Simulation summary

compound & symmetry & theory & result & experiment \\
\hline
monoclinic MgBe₂TeO₆ & Pc, monoclinic & DFT-r2SCAN & calculated minimum direct energy gap 3.73 eV & - \\
orthorhombic manganese(IV) oxide & Pbcn, orthorhombic & DFT-HSE06 & calculated minimum direct energy gap 2.50 eV & MnO2 (pyrolusite, P42/mnm): band gap = 0.25 eV \\
spinel ZnSc₂S₄ & - & DFT-HSE06 & calculated minimum direct energy gap 1.59 eV; ρ_calc 3.25 g/cm³; energy relative to the most stable decomposition products 0 meV atom⁻¹ & band gap = 2.07 eV (powder, diffuse reflectance) \\
orthorhombic lutetium hafnium tantalum oxide (LuHfTaO₆) & Pmn2₁, orthorhombic & DFT-HSE06 & calculated minimum direct energy gap 5.38 eV; ρ_calc 10.08 g/cm³; energy relative to the most stable decomposition products 91 meV atom⁻¹ & - \\
Cs2AgBSe4 & Pc & r2SCAN+rVV10 & calculated minimum direct energy gap 1.85 eV & - \\
tetragonal nickel manganese fluoride (Ni₂MnF₆) & P4₂/mnm, tetragonal & r2SCAN+U+rVV10 & calculated minimum direct energy gap 3.64 eV & - \\
spinel-type HgAl₂Se₄ & - & DFT-HSE06 & calculated minimum direct energy gap 1.46 eV & - \\
orthorhombic Ba-Sr-Pb compound BaSrPb & Pnma, orthorhombic & DFT-HSE06 & calculated minimum direct energy gap 0.46 eV; ρ_calc 5.61 g/cm³; energy relative to the most stable decomposition products -20 meV atom⁻¹ & - \\
L-antimony(III) oxide fluoride & - & DFT-HSE06 & calculated minimum direct energy gap 4.54 eV & - \\
orthorhombic rubidium nickel oxide (Rb₂Ni₃O₄) & Fddd, orthorhombic & DFT-HSE06 & calculated minimum direct energy gap 3.74 eV & - \\
monoclinic ordered TiSe₀.₆S₁.₄ & Cm, monoclinic & DFT-HSE06 & calculated minimum direct energy gap 0.47 eV & - \\
trigonal ThTiGeO₆ & P312, trigonal & DFT-HSE06 & calculated minimum direct energy gap 4.91 eV; ρ_calc 6.80 g/cm³; energy relative to the most stable decomposition products 52 meV atom⁻¹ & - \\
tetragonal rubidium silver chloride (Rb₂AgCl₄) & P4/mmm, tetragonal & r2SCAN+rVV10 & calculated minimum direct energy gap 0.73 eV & - \\
monoclinic AgAl₂Te₃Br & Cm, monoclinic & DFT-HSE06 & calculated minimum direct energy gap 2.15 eV & - \\
KCaBi & P-62m & DFT-HSE06 & calculated minimum direct energy gap 0.61 eV & - \\
orthorhombic MgB₂ON₂ & Cmc2₁, orthorhombic & DFT-HSE06 & calculated minimum direct energy gap 6.29 eV & - \\